According to DFT-r2SCAN, Sr2Zn3As2O2 (I4/mmm) has a Debye average elastic wave velocity (v_m) of 3.11 km/s, a fastest elastic wave speed in any crystal direction of 5.48 km/s, a minimum sound velocity over all directions of 2.64 km/s, a characteristic acoustic impedance of the polycrystalline material of 28.2 MRayl and a minimum lattice thermal conductivity at 300 K (Cahill model) of 0.79 W/m-K.

Experimentally, CaGeO3 (I41/a) has a density of 4.44 g/cm³ (garnet). At the DFT-r2SCAN level, CaGeO3 (I41/a) shows a mass density of 4.41 g/cm3, an energy relative to competing phases of -9 meV/atom and a cohesion energy of 5.43 eV per atom.

According to DFT-r2SCAN, hexagonal Ir3Ni2Sr (P6/mmm, No. 191) has a net magnetic moment μ of 0.00 μB/atom.

At the DFT-r2SCAN level, the (20-3) surface of Ba15CaO4F24 (Cm) shows a surface formation energy of 0.38 J m⁻².

At the a hydrogen-like model (on r²SCAN+rVV10's band mass) level, Mg on As's site in BiAsTe3 (P21/m) (remark: a hydrogen-like estimate) shows an acceptor ionization energy ΔE_A from the valence band edge of 0.00 eV and an energy separation between the deepest defect level and the nearest band edge of 0.00 eV.

According to DFT-r2SCAN, cubic Al3B6Ni20 (Fm-3m, No. 225) has a net magnetic moment μ of 0.00 μB/atom.

At the r²SCAN+rVV10 level, interstitial H in CuGeAsTe (R3m) shows an interstitial hydrogen binding energy of -0.77 eV, a volume change on inserting one H atom of 0.0 Å^3 and a change in total cell magnetisation on addition of one hydrogen atom of 0.00 μ_B.

According to r²SCAN+rVV10, a neutral missing thallium atom in monoclinic In5Se7Tl (P21/m, No. 11) (Tl-rich) has a formation energy of 1.25 eV.

At the r²SCAN+rVV10, without spin-orbit coupling, averaged at 300 K, over all directions level, CdBeSe2 (P-4m2) shows an avg. m_h* of 0.62 m_0.

At the DFT-r2SCAN level, the (10-12) surface plane of alpha-yttrium shows a surface formation energy of 1.08 J m⁻².

According to DFT-r2SCAN, Mo3Zn2C (P4132) has a net magnetic moment μ of 0.00 μB/atom.

According to DFT-r2SCAN, beta-HgS (F-43m) has a G-modulus of 15 GPa and an elastic modulus of 40 GPa.

According to DFT-r2SCAN, cubic CoTcTi2 (Fm-3m, No. 225) has a ΔE_f of -0.51 eV per atom.

According to DFT-r2SCAN, rhombohedral AuBi16S48Sc15 (R3, No. 146) has a ΔE_f of -1.19 eV per atom.

At the DFT-HSE06 level, monoclinic N48TeW7Zr24 (Cm, No. 8) shows a calculated band gap of 2.62 eV.

According to r²SCAN+rVV10, cubic TaTe4Tl3 (I-43m, No. 217) has an atomic volume of 35.7 Å³ per atom.

In the lab, Sb2SnTe4 (R-3m) shows a volume of 31.94 Å³/atom (diffraction). At the r²SCAN+rVV10 level, rhombohedral Sb2SnTe4 (R-3m, No. 166) shows an atomic volume of 32.8 Å³ per atom.

According to DFT-HSE06, tetragonal AgIn3Sb2Te2 (P-4m2, No. 115) has a calculated minimum vertical gap between the valence and conduction bands of 0.45 eV.

According to DFT-r2SCAN, the (10-1) surface plane of monoclinic Hf3NiSi3 (C2/m, No. 12) (no spin) has a surface formation energy of 2.29 J m⁻².

At the r²SCAN+rVV10 level, tetragonal N6Sr3W2 (I4/mmm, No. 139) shows a mass density of 7.33 g/cm3, an energy relative to competing phases of -74 meV/atom, a cohesion energy of 5.78 eV per atom and a DOS at E_F of 0.10 per eV per atom.

According to DFT-r2SCAN, the (201) surface of HfZr5C5 (C2/m) has a surface formation energy of 2.12 J m⁻².

At the DFT-r2SCAN level, the (112) surface of TlBC4N4 (I41/a) shows a surface formation energy of 0.13 J m⁻².

According to DFT-HSE06, Ca3Zn2P4 (C2/m) has a N_v*K* for holes (HSE06) of 1.7, a HSE06 hole effective mass along the lightest direction of 0.16 m_0, a HSE06-calculated hole mass m_h along the highest-mass direction of 1.74 m_0, a minimum vertical separation between the two highest valence bands near the VBM (HSE06) of 0.83 eV, an assured p-type complexity factor at the HSE06 level of 1.7 and an assured HSE06 hole DOS effective mass of 0.45 m_0.

According to DFT-HSE06, triclinic Ga3InO6 (P-1, No. 2) has an atomic volume of 11.4 Å³ per atom.